Calculated properties

Task: estimate the DFT-r2SCAN result for SrAlGe (112̄0) (P6̄m2, no. 187) (10.7-Å-thick slab).
Answer: density of states within about 0.2 eV of the Fermi level 0.403 states/eV per atom

Task: estimate the SevenNet-l3i5+D3(BJ) (machine-learned potential) result for phosphorus at the sulfur position in Sn₂SSe₃ (P3m1, no. 156) (1 in every 4 substituted).
Answer: substitution energy 1.47 eV

Q: What does PBE+D3(BJ) give for AgCuS (010) (Cmcm, no. 63) (10.3-Å-thick slab)?
A: The ionization energy is 4.84 eV.

Task: estimate the DFT-r2SCAN result for NiAs-type NiTe (+0.5% biaxial strain in the (0001) plane).
Answer: density of states within about 0.4 eV of the Fermi level 0.611 states/eV per atom

Q: What does PBEsol+D3(BJ) give for beta-SbO₂ (100) (C2/c, no. 15) (8.7-Å-thick slab)?
A: The work function is 5.57 eV.

Q: What does MACE-MPA-0 (machine-learned potential) give for CaF2-type FeSi₂ (111) (15.6-Å-thick slab)?
A: The surface energy is 1.17 J/m2.

Task: estimate the DFT-PBE result for In₄AlP₅ (112̄0) (R3m, no. 160) (8.3-Å-thick slab).
Answer: surface energy 0.59 J/m2

Q: What does DFT-PBEsol give for a neutral O vacancy (2-fold site) in Au2O3 (Fdd2) (30-atom cell, Au-rich)?
A: The formation energy is 0.72 eV.

Task: estimate the DFT-r2SCAN result for a neutral vacant silicon site (site 2 of 5) in Si₅GeN₈ (Pm, no. 6) (28-atom supercell) (remark: doubtful).
Answer: largest spin moment on one atom 0.705 μB

Q: What does DFT-PBE give for SnGe₂C₃ (010) (Imm2, no. 44) (20.0-Å-thick slab passivated with hydrogen)?
A: The electron affinity is 2.70 eV.

Task: estimate the DFT-r2SCAN result for a sheet of WSSe (P-3m1) (3 layers) (remark: doubtful).
Answer: electron affinity 4.27 eV

Task: estimate the SevenNet-0+D3(BJ) (machine-learned potential) result for rhombohedral In₂O₃ (0001) (4.8-Å-thick slab).
Answer: surface energy 1.31 J/m2

Q: What does DFT-PBEsol give for ScAlO₃ (Cm, no. 8)?
A: The mean electron effective mass is 1.90 m_e.

Task: estimate the DFT-PBE result for NaCl-type RbBr (110) (14.9-Å-thick slab).
Answer: electron affinity 1.76 eV

Task: estimate the DFT-PBE result for a neutral P vacancy in WP (P-6m2) (36-atom cell, W-rich).
Answer: formation energy 1.83 eV

Task: estimate the HSE06@PBE result for MgZnO₂ (Cm, no. 8).
Answer: calculated band gap 3.58 eV
As measured, MgZnO2 (alloy, P63mc) has a band gap of 4.5 eV (film).

Task: estimate the DFT-PBE result for a neutral S vacancy in a sheet of WS2 (36-atom cell, S-rich).
Answer: formation energy 2.84 eV

Task: estimate the r2SCAN+D3(BJ) result for a free-standing 2D crystal of Ga₂TeSe (R3m, no. 160) (2L) (remark: doubtful).
Answer: ionization energy 5.78 eV

Q: What does DFT-PBE give for silicon at the gallium position in rhombohedral GaF₃ (1 in every 8 substituted)?
A: The lattice constant a is 5.147 Å, the lattice constant c is 13.39 Å, the mean distance from the doped site to its 6 nearest neighbours is 1.737 Å and the change in volume per atom is 2.082 %.

Q: What does DFT-PBEsol give for NaCoCl₃ (Cmcm, no. 63)?
A: The lattice constant a is 3.558 Å, the lattice constant b is 12.04 Å and the lattice constant c is 8.949 Å.

Task: estimate the MS2 result for BiSeCl (010) (Pnma, no. 62) (8.3-Å-thick slab).
Answer: electron affinity 3.83 eV

Task: estimate the HSE06@PBE result for 3R-MoS₂.
Answer: calculated band gap 1.23 eV

Task: estimate the MACE-MPA-0 (machine-learned potential) result for BPS4 (I-4).
Answer: bulk modulus 35 GPa

Task: estimate the HSE06@PBE result for the (11-20) surface of AlBN2 (R3m) (4.3 Å film).
Answer: electron affinity 3.31 eV